Simulation summary

- gallium telluride (GaTe), two-dimensional crystal, on the lattice of GaSe: HSE06@PBE calculated bandgap 1.31 eV
- cubic strontium titanate in Pm-3m: r²SCAN+D3(BJ) V/N 11.8 Å³ per atom [experiment: volume = 11.91 Å³/atom (diffraction)]
- Sc3AlO6 in Cm, -1.6% uniaxial strain along [010]: rigid-ion Morse (force field) V/N 11.3 Å³ per atom
- rhombohedral Ge1 Mg2 O6 Sn1 in R3: GGA-PBE elastic tensor component C<sub>13</sub> 95.29 GPa, elastic tensor component C<sub>33</sub> 285.8 GPa, elastic tensor component C<sub>44</sub> 93.59 GPa, ν<sub>VRH</sub> 0.261, polycrystalline longitudinal sound velocity 7.494 km/s, transverse sound velocity v<sub>t</sub> of the polycrystalline aggregate 4.264 km/s
- tetragonal O6 Sn1 Sr2 Zr1 in I4/m: DFT-LDA calculated bandgap 4.04 eV
- trigonal C6 Hf1 Si5 in P3m1: GGA-PBEsol m<sub>e</sub>* 1.35 m_e
- rhombohedral Pb1 Si6 Sn1 in R3m: GFN1-xTB (tight binding) shear modulus (VRH average) 13.27 GPa, Young's modulus (Voigt–Reuss–Hill average) 36.32 GPa, elastic tensor component C<sub>11</sub> 92.48 GPa, elastic tensor component C<sub>12</sub> 43.56 GPa, elastic tensor component C<sub>13</sub> 21.23 GPa, elastic tensor component C<sub>33</sub> 68.66 GPa
- pyrophanite (manganese titanate), -1% uniaxial strain along [0001]: rigid-ion Morse (force field) V/N 11.1 Å³ per atom [experiment: unstrained MnTiO3 (R-3): volume = 10.89 Å³/atom (diffraction)]
- orthorhombic C1 O8 Si2 Sn1 in Imm2: WC calculated min. direct gap 2.400 eV
- cubic Cs2 F6 Mn1 Tl1 in Fm-3m: GGA-PBEsol D(E) averaged from about 0.2 eV below to about 0.2 eV above E<sub>F</sub> 0.369 states/eV per atom, spin polarization near the Fermi level 100 %, largest single-site spin moment (m<sub>max</sub>) 3.915 μB
- hexagonal GST in P-3m1, -2% uniaxial strain along [11-20]: rev-vdW-DF2 strain energy per atom 2.464 meV per atom, uniaxial stress (+ tensile, − compressive) -1.326 GPa
- BiLaO3 in R3c: GGA-PBE calculated bandgap 3.20 eV
- rutile WO2 in P42/mnm: GGA-PBE D(E) averaged from about 0.2 eV below to about 0.2 eV above E<sub>F</sub> 0.265 states/eV per atom
- monoclinic Ge1 N8 Si5 in Pm, -0.5% biaxial strain in the (010) plane: GGA-PBEsol longest Si bond length in the first coordination shell 1.755 Å, strain along the (010) plane normal 0.222 %
- cubic Cu1 Ni2 W1 in Fm-3m: PET-OMat-S (machine-learned potential) elastic tensor component C<sub>11</sub> 220.8 GPa, elastic tensor component C<sub>12</sub> 240.4 GPa, elastic tensor component C<sub>44</sub> 122.5 GPa
- MnP-type FeP in Pnma, -1% biaxial strain in the (001) plane: GGA-PBE largest single-site spin moment (m<sub>max</sub>) 0.644 μB, ⟨σ<sub>∥</sub>⟩ (tension positive) -4.018 GPa [experiment: unstrained FeP (Pnma): ordered moment = 0.4 μB (for Fe, roughly, by neutron diffraction)]
- In4 S1 Se2 Te3, two-dimensional crystal: HSE06@PBE calculated min. direct gap 0.894 eV
- MoPt2-type VPt<sub>2</sub>, -1.2% biaxial strain in the (100) plane: MEAM (force field) V/N 14.1 Å³ per atom [experiment: unstrained VPt2 (Immm): volume = 14.39 Å³/atom (diffraction)]
- HfC in P63/mmc: DFT-LDA V/N 14.2 Å³ per atom
- MgZnO2 in P3m1: PBE+D3(BJ) formation enthalpy -2.06 eV per atom
- L12 LaPb3 in Pm-3m: r2SCAN meta-GGA lattice parameter a 4.949 Å, crystallographic density D<sub>x</sub> 10.42 g/cc, average nearest-neighbor distance 3.499 Å, minimum first-shell coordination distance d<sub>min</sub> of La 3.499 Å, longest La bond length in the first coordination shell 3.499 Å [experiment: a = 4.905 Å]
- trigonal C1 N2 Nb1 W2 in P3m1: GGA-PBEsol formation enthalpy -0.19 eV per atom
- monoclinic Al2 O6 Sc1 Y1 in P2<sub>1</sub>/c: GGA-PBEsol lowest Γ-point phonon frequency excluding acoustic modes (imaginary reported as negative) -106.5 1/cm
- trigonal Mo1 Sn1 Te4 in P3m1: rev-vdW-DF2 formation enthalpy 0.01 eV per atom